Computed values

Zr5Tl (P-62m) was studied in PET-OMat-S (machine-learned potential), where its mean atomic volume equals 23.1 Å^3/atom.

TaNb2Mo8 (C2/m) (+1% biaxial strain in the (001) plane) was studied in PBEsol, where its mean atomic volume equals 16.0 Å^3/atom.

cubic CrMn₂Pd (Fm3̄m, cubic) was studied in LDA (remark: doubtful), where its mean atomic volume equals 12.2 Å^3/atom.

Within PBEsol, trigonal Fr₂H₆Hf (P3̄m1, trigonal) is found to have a mean atomic volume of 19.2 Å^3/atom.

In the lab, C4H6N2O4 (P-1) at ambient pressure shows a volume of 9.08 Å³/atom (150 K, diffraction). Within PET-MAD-S 1.6+D3(BJ) (machine-learned potential), C4H6N2O4 (P-1) (at 3 GPa) is found to have a mean atomic volume of 7.7 Å^3/atom.

monoclinic Al₅As₅InSb (Cm, monoclinic) (+0.8% [010] uniaxial strain) was studied in r²SCAN, where its mean atomic volume equals 24.9 Å^3/atom.

K3RbZnP2 (R3m) was studied in r²SCAN, where its mean atomic volume equals 35.3 Å^3/atom.

Within GFN1-xTB (tight binding), rhombohedral ordered AlAs₀.₇₅Sb₀.₂₅ (R3m, rhombohedral) (-2% [0001] uniaxial strain) is found to have a mean atomic volume of 22.4 Å^3/atom.

Zr2RuPt3Si4 (P-4m2) (at 15 GPa) was studied in SG4, where its mean atomic volume equals 14.8 Å^3/atom.

Within LDA, AgTlO2 (R-3m) (+3.6% biaxial strain in the (11-20) plane) is found to have a mean atomic volume of 16.4 Å^3/atom.

Within rev-vdW-DF2, trigonal BiPd₂Te₃ (P3̄m1, trigonal) is found to have a mean atomic volume of 26.6 Å^3/atom.

orthorhombic Pd₂SbSc (Immm, orthorhombic) was studied in PBEsol+SOC, where its mean atomic volume equals 17.2 Å^3/atom.